Calculated properties

When α-PtZr is calculated with BLYP, the volume is 20.3 Å³ per atom. In the lab, PtZr (Pm-3m) shows a volume of 18.13 Å³/atom (diffraction). When rock-salt calcium telluride is calculated with HSEsol, the computed least direct gap is 3.43 eV. When Ba2YGaTe5 (Cmc21) is calculated with B3LYP, the volume is 38.6 Å³ per atom. Experimentally, it has a volume of 34.73 Å³/atom (153 K, diffraction). We ran LAK on CoFe2O4 (Imma) and found that its formation energy is -1.74 eV per atom. As measured, CoFe2O4 (Fd-3m) has a formation enthalpy of -1087.8 kJ/mol. When MnSO4 (Cmcm) is calculated with vdW-DF2, the lattice constant a is 5.399 Å, the lattice constant b is 8.223 Å and the lattice constant c is 6.932 Å. Measurements on it find a = 5.267, b = 8.046, c = 6.848 Å (diffraction, on the paper's own axes). When BiCu3O2(SeO3)2Cl (Pmmn) is calculated with r²SCAN, the volume is 14.8 Å³ per atom. As measured, it has a volume of 14.73 Å³/atom (diffraction). We ran MS2 on CsCl-type thallium bromide (Pm3̄m) and found that its formation energy is -0.78 eV per atom. Experimentally, it has a formation enthalpy of -41.2 kcal/mol (298 K). When gadolinium hexaboride (GdB₆) (Pm3̄m) is calculated with r2SCANh, the lattice constant a is 4.095 Å. Experiment gives it a = 4.114 Å (CaB6 type). We ran r²SCAN on MoAg₂I₄O₁₄ (C2/c) and found that its cohesive energy is 3.30 eV per atom. When MnGa4 (Im-3m) is calculated with revPBE, the formation energy is -0.17 eV per atom. When MgCu2-type Al₂Sc is calculated with BEEF-vdW, the formation energy is -0.49 eV per atom. In the lab, it shows a formation enthalpy of -141.6 kJ/mol (reaction calorimetry). When niobium triselenide (NbSe₃) (P2₁/m) is calculated with r2SCAN+rVV10, the magnetic moment is 0.00 μB per atom. When Heusler Rh2MnGe (Fm-3m) is calculated with PBE+D3, the spin moment of Rh is 0.00 μB and the spin moment of Mn is 3.48 μB. When neodymium aluminate perovskite (R3̄c) is calculated with revPBE (remark: of the electrons alone, at long wavelengths), the refractive index is 2.13 and the birefringence is 0.0331. We ran GGA-PBEsol on CsCl-type AuSc and found that its lattice constant a is 3.355 Å. Measurements on it find a = 3.37 Å (CsCl type, 298 K). When L12 Rh₃Ta is calculated with vdW-DF-cx, the formation energy is -0.62 eV per atom. We ran AFQMC on huanzalaite (magnesium tungstate) (on the r2SCAN structure) (remark: in a supercell of 12 atoms, carried to the infinite crystal by the RPA) and found that its volume is 10.9 Å³ per atom. In experiments on MgWO4 (P2/c), the volume is 11.00 Å³/atom (diffraction). We ran rev-vdW-DF2 on rutile iron(II) fluoride and found that its lattice constant a is 4.671 Å and its lattice constant c is 3.344 Å. Experimentally, it has a = 4.7, c = 3.3 Å (rutile). When α-cesium chloride is calculated with BLYP, the volume is 40.2 Å³ per atom. In the lab, it shows a volume of 35.04 Å³/atom (diffraction). We ran vdW-DF2 on orthopyroxene manganese metagermanate and found that its spin moment of Mn is 4.07 μB. Experiment gives it an ordered moment of 4.27 μB (orthorhombic, for Mn, 1.1 K, Mn II site). We ran revPBE+D3 on Ti₅Ge₃ (P6₃/mcm) and found that its spin moment of Ti is 0.00 μB. When alpha-alumina is calculated with vdW-DF2, the computed band gap is 5.74 eV. As measured, it has a band gap of 8.7 eV (hR10, ceramic, >99% purity). When thenardite (sodium sulfate) (Fddd) is calculated with r2SCAN+D4, the computed band gap is 6.00 eV. When Cs₂In₂Te₆O₁₆ (P1̄) is calculated with r2SCAN0, the lattice constant a is 5.808 Å, the lattice constant b is 7.824 Å, the lattice constant c is 11.295 Å, the cell angle α is 79.08 degrees, the cell angle β is 89.51 degrees and the cell angle γ is 70.55 degrees.